Calculations on Sc3ZrC3O (space group Pmmm) with r²SCAN yield a G-modulus of 126 GPa and a Young's modulus E of 309 GPa. With r²SCAN, we obtain for Cs2Cd2InAlTe6 (space group C2/c) a G-modulus of 9 GPa and a Young's modulus E of 23 GPa. With r2SCAN+U, we obtain for TiTaO4 (space group Pc) a G-modulus of 102 GPa and a Young's modulus E of 264 GPa. With r²SCAN, we obtain for Cs4Al2O5 (space group Pnma) a G-modulus of 14 GPa and a Young's modulus E of 38 GPa. Calculations on monoclinic BaBiO3 (space group C2/m) with r²SCAN yield a G-modulus of 46 GPa and a Young's modulus E of 122 GPa. With r2SCAN+rVV10, we obtain for Na5InSe4 (space group Pbca) a G-modulus of 10 GPa and a Young's modulus E of 26 GPa. Calculations on TiWSi4 (space group P4/mmm) with r²SCAN yield a G-modulus of 148 GPa and a Young's modulus E of 351 GPa. Calculations on Cs2ZnSnS4 (space group C2/c) with r2SCAN+rVV10 yield a G-modulus of 13 GPa and a Young's modulus E of 34 GPa. With r²SCAN, we obtain for KNaZnIn2O5 (space group P3m1) a G-modulus of 56 GPa and a Young's modulus E of 144 GPa. With r²SCAN, we obtain for BaWO3F2 (space group Pm) a G-modulus of 25 GPa and a Young's modulus E of 63 GPa. With r2SCAN+rVV10, we obtain for NaAlS2 (space group Pbca) a G-modulus of 20 GPa and a Young's modulus E of 51 GPa. With r²SCAN, we obtain for Ni7Pd (space group Fm-3m) a G-modulus of 94 GPa and a Young's modulus E of 243 GPa. Calculations on Fe8Co7Ni (space group P4/mmm) with r²SCAN yield a G-modulus of 101 GPa and a Young's modulus E of 259 GPa. Calculations on TlCu2VTe4 (space group Cc) with r2SCAN+rVV10 yield a G-modulus of 9 GPa and a Young's modulus E of 24 GPa. Calculations on In4Bi3Sb (space group P-43m) with r2SCAN+rVV10 yield a G-modulus of 18 GPa and a Young's modulus E of 47 GPa. With r²SCAN, we obtain for YAg2Zn2(AsO4)3 (space group I41/acd) a G-modulus of 44 GPa and a Young's modulus E of 117 GPa. With r²SCAN, we obtain for Ga2Al3SI9 (space group P-1) a G-modulus of 3 GPa and a Young's modulus E of 8 GPa. Calculations on La2BiV2O8(PO4) (space group C2/c) with r²SCAN yield a G-modulus of 39 GPa and a Young's modulus E of 105 GPa. With r²SCAN, we obtain for FeRu5B12 (space group Pmm2) a G-modulus of 171 GPa and a Young's modulus E of 424 GPa. Calculations on InAs (space group Pbam) with r2SCAN+rVV10 yield a G-modulus of 26 GPa and a Young's modulus E of 68 GPa. As measured, InAs (F-43m) has a shear modulus of 29.5 GPa (isotropic average of measured elastic constants) and a Young's modulus of 74 GPa. With r²SCAN, we obtain for VW7 (space group Im-3m) a G-modulus of 148 GPa and a Young's modulus E of 382 GPa. Calculations on RbRu2O6 (space group Fd-3m) with r²SCAN yield a G-modulus of 83 GPa and a Young's modulus E of 203 GPa. With r2SCAN+rVV10, we obtain for Sr2ZnAs2 (space group Ibam) a G-modulus of 29 GPa and a Young's modulus E of 73 GPa. With r²SCAN, we obtain for RhTiSbO6 (space group P42nm) a G-modulus of 96 GPa and a Young's modulus E of 253 GPa. With r²SCAN, we obtain for Lu2Ta3N4 (space group P63/mmc) a G-modulus of 146 GPa and a Young's modulus E of 370 GPa. Calculations on Ti6Si2N (space group P-62m) with GGA-PBEsol yield a G-modulus of 107 GPa and a Young's modulus E of 266 GPa. With r²SCAN, we obtain for Bi2Hg4TaF12 (space group P1) a G-modulus of 6 GPa and a Young's modulus E of 17 GPa. Calculations on CaAl2GeO6 (space group P21/c) with r²SCAN yield a G-modulus of 77 GPa and a Young's modulus E of 196 GPa. With r²SCAN, we obtain for CsKPdC2 (space group C2/m) a G-modulus of 13 GPa and a Young's modulus E of 35 GPa. Calculations on Cu2AsPS2 (space group P31) with r²SCAN yield a G-modulus of 41 GPa and a Young's modulus E of 106 GPa. With r²SCAN, we obtain for La3GaO6 (space group Cmc21) a G-modulus of 47 GPa and a Young's modulus E of 125 GPa. With r2SCAN+U, we obtain for LiMnCrO4 (space group P4122) a G-modulus of 78 GPa and a Young's modulus E of 198 GPa.